Simulation summary

Within MACE-MPA-0 (machine-learned potential), orthorhombic Ni3GeSi2 (Pmmn, no. 59) is found to have a bulk modulus B0 of 163 GPa.

C11b MoSi2 was studied in PBEsol, where its average volume per atom equals 13.3 Å3/atom. When MoSi2 (I4/mmm) is measured, the volume is 13.42 Å³/atom (diffraction).

Within PET-OMat-S (machine-learned potential), AlB3N2As2 (Imm2) (remark: doubtful: it relaxed to a cell whose proportions differ from the given one's by over 8%) is found to have a maximum zone-centre vibrational frequency of the computational cell of 1233 1/cm.

Co substituting for Pt in TiPtSi (F-43m) (1 in 8) was studied in PBE, where its cell length a equals 5.857 angstrom, its mean dopant-site bond length (CN = 8) equals 2.431 angstrom and its ΔV_atom/V_atom equals -1.909 %.